First-principles data

rhombohedral MoSe$_{2}$ [R3m] by HSE06+D3 → formation energy -0.76 eV/atom; vs measured: MoSe2 (P63/mmc): formation enthalpy -234.2 kJ/mol, or -0.8091 eV/atom (powder, 298.15 K, fluorine-combustion calorimetry)
rhombohedral MgGaCl$_{3}$ [R$\bar{3}$] by vdW-DF3-opt2 → formation energy -1.57 eV/atom